Simulation summary

ZrV3C4 (R-3m), (11-20) surface, 7.5 Å film
functional: HSE
work function φ: 3.74 eV

(112̄0)-oriented trigonal BaIrGeO₆ surface (P312), 5.1 Å thick layer
functional: GGA-PBEsol
remark: not the ground state
magnetic moment per atom: 0.11 μ_B/atom

tetragonal Sc₂MoSi₂ (scandium molybdenum silicide) (P4/mbm)
functional: GGA-PBEsol
min. optical phonon freq. at Γ (imag. as negative): 125.4 cm⁻¹

orthorhombic intermetallic WPd₂ (Immm)
functional: EAM (force field)
min. optical phonon freq. at Γ (imag. as negative): 82.97 cm⁻¹

hexagonal ZrFe₆Ge₆ (zirconium iron germanide) (P6/mmm)
functional: GGA-PBEsol
remark: not the ground state
length of lattice vector a: 4.960 Å
c-axis length: 7.935 Å
calculated density: 8.467 g/cm³
average nearest-neighbor distance: 2.476 Å
minimum nearest-neighbour distance: 2.443 Å
observed: a = 5.065, c = 8.057 Å (powder X-ray diffraction)

cubic TlPdF₃ (thallium palladium fluoride) (Pm3̄m), neutral F vacancy, 40-site supercell
functional: WC
mean density of states in a window of roughly ±0.4 eV centred on EF: 0.295 states/eV per atom

YPd3S4 (Pm-3n)
functional: GGA-PBEsol
mean density of states in a window of roughly ±0.4 eV centred on EF: 0.292 states/eV per atom

(112̄0)-oriented trigonal intermetallic Fe₂CoNi₃ surface (P3̄m1), 4.9 Å thick layer
functional: MACE-MPA-0 (machine-learned potential)
surface energy σ: 2.41 J/m^2

CdSe (cadmium selenide), film, in (101̄0) orientation,, film thickness ~11 Å
functional: DFT-LDA
VBM depth below vacuum: 5.80 eV

cubic ordered In₀.₂₅Ga₀.₇₅Sb (Pm3̄m)
functional: r²SCAN
volume: 24.9 Å³/atom

monoclinic Sb₂AsS₂ (C2/m), Fe atom occupying a Sb lattice site (3-fold site), 1 out of 12
functional: r2SCAN+rVV10
cell spin magnetic moment: 5 μ_B
largest atomic spin magnetic moment: 3.534 μ_B

Ca4IrO6 (R-3c), Ag substituting for Ca (8-fold site), 1 in 16
functional: PET-OMat-S (machine-learned potential)
energy of substitution: 5.90 eV

(010)-oriented orthorhombic intermetallic YPtAl surface (Pnma), 8.7 Å thick layer
functional: r²SCAN
surface energy σ: 1.54 J/m^2

hcp Cd, neutral lattice vacancy, 36-site supercell
functional: r²SCAN
mean density of states in a window of roughly ±0.4 eV centred on EF: 0.273 states/eV per atom

Pd3Al (Pm-3m)
functional: GGA-PBEsol
volume: 14.3 Å³/atom

orthorhombic Zr₂PtPdAlGa (Amm2)
functional: HSE
mean density of states in a window of roughly ±0.4 eV centred on EF: 0.490 states/eV per atom